Computed values

| formula | symmetry | system | experiment | method | remark | calculated band gap [eV] |
|---|---|---|---|---|---|---|
| CsKAu2Cl8 | C2 | 1 + 1 superlattice | - | r²SCAN | - | 2.19 |
| Ni2Al | I4/mcm | - | - | HSE | - | 0.00 |
| Mn-Cu-Zn-Al compound MnCu4ZnAl2 | P4/mmm, No. 123 | - | - | MS0 | - | 0.00 |
| ordered Mo0.5W0.5O3 | P3, No. 143 | superlattice, 1/1 stacking | - | DD-r2SCANH | - | 3.93 |
| nickel | - | - | band gap = 0 eV (a metal, no gap) | GW (G0W0@PBEsol) | - | 0.00 |
| ordered ZnSi0.5Ge0.5PSb | P1, No. 1 | superlattice, 2/2 stacking | - | HSE | - | 1.37 |
| TaCoNiSi3 (tantalum cobalt nickel silicide) | R3m, No. 160 | - | - | WC | - | 0.00 |
| SnTeSe | P3m1, No. 156 | superlattice, 3/3 stacking | - | r2SCAN+D3(BJ) | - | 0.00 |
| NaLiPbGeBr6 | R3, No. 146 | - | - | r2SCAN0 | - | 4.81 |
| ordered AmOBr0.5Cl0.5 | P2_1/m, No. 11 | superlattice, 2/2 stacking | - | r²SCAN | doubtful | 0.00 |
| ordered Sn0.5Si0.5O2 | I-4m2, No. 119 | - | - | DD-r2SCANH | - | 5.65 |
| Mg-Nb-Co compound MgNbCo2 | Fm-3m, No. 225 | - | - | PBEsol+DMFT | - | 0.00 |
| CdHgMg4S2Te3Se | Cm, No. 8 | superlattice, 1/1 stacking | - | HSE | doubtful: the cells may differ in a second way, such as a distortion that only some of them made, so their differences needn't come from the stated change | 1.48 |
| Pb2CdS3 (lead cadmium sulfide) | Immm, No. 71 | - | - | HSE | - | 1.17 |
| galena (PbS) | Fm-3m | - | band gap = 0.41 eV (cubic, 298 K) | evGW@r2SCAN | - | 0.89 |
| YSeS | Pmmm | 1 + 1 superlattice | - | GGA-PBEsol | - | 0.00 |
| Ti-V compound TiV3 | P4/nmm, No. 129 | - | - | HSE | - | 0.00 |
| YSiGe | P6/mmm, No. 191 | superlattice, 2/2 stacking | - | r²SCAN | - | 0.00 |
| Cu10InPb | Pmmm | - | - | HSE | - | 0.00 |
| Ni-Cd compound Ni3Cd | P6_3/mmc, No. 194 | - | - | HSE03 | - | 0.00 |
| InAsSSe2 | P3m1 | - | - | HSE | - | 0.95 |
| USbTe | P4/nmm | - | band gap = 0 eV (a metal, no gap) | AM05 | - | 0.00 |
| Ir2SnGe | Pmma | 1 + 1 superlattice | - | SOGGA | - | 0.00 |
| Al2TeSSe | Cc, No. 9 | - | - | HSE | - | 3.34 |